Cd2Cs2SSe2 (C2/m, No. 12), (100)-plane biaxial strain: +1% by RS-DDH => theoretical electronic band gap 2.87 eV
Tl2Ga2AlSb5 (R3m) by DFT-PBEsol => average volume per atom 31.8 Å3/atom
Sr4La2AlInO2 (I4/mmm) by DFT-PBEsol => average volume per atom 26.1 Å3/atom
PbGe (Pmma, No. 51) by DFT-r2SCAN => DOS within ~0.2 eV of EF 0.246 states/eV per atom, avg. Fermi velocity vF 7.651 10⁵ m/s
CuAl2O4 (Fd-3m) by DFT-PBEsol => DOS within ~0.4 eV of EF 0.485 states/eV per atom, spin polarisation in the vicinity of the Fermi level -69.99 %, largest single-site spin moment (m_max) 0.632 μ_B
BaRaPb2F8 (P4/mmm) by PBE0-1/3+SOC => polycrystalline shear wave velocity 1.889 km/s, θD from elastic constants 236.6 K
Ta2BaO6 (P4/mmm, No. 123) by DFT-PBEsol => average volume per atom 14.0 Å3/atom
ZrTi2C (C2/m, No. 12) by DFT-HSE06 => lowest zone-center optical phonon frequency (negative if imaginary) -45.09 cm-1
CuZn2Ge (Pmm2) by DFT-HSE06 => formation energy from the elements 0.12 eV atom⁻¹
ZrRb2Cl2I4 (C2/m, No. 12), (001) biaxial strain, ε∥ = +1.5%, ε⊥ = 0 by r2SCAN+D3(BJ)-ATM+SOC => theoretical electronic band gap 2.23 eV
GaAl2N3 (Cmc21) by DFT-HSE06 => theoretical electronic band gap 4.79 eV [experiment: GaAl2N3 (alloy, P63mc): band gap 4.87 eV (film, optical transmittance and reflectance)]
Cd3Pt2 (P-3m1, No. 164) by DFT-HSE06 (remark: without LO-TO splitting) => highest Γ-point phonon frequency 174 cm-1
W2VCN2 (C2, No. 5) by DFT-HSE06 => lowest zone-center optical phonon frequency (negative if imaginary) 224.4 cm-1
Hf2NaN3 (P-3m1, No. 164) by PET-MAD-S 1.6 (machine-learned potential) => average volume per atom 12.5 Å3/atom
CdCu2GeSSe3 (Cm, No. 8), at a pressure of 4 GPa by HSE12s => theoretical electronic band gap 1.41 eV
Ga2In5P3As4 (R3m, No. 160) by DFT-HSE06 => electron band mass 0.06 m0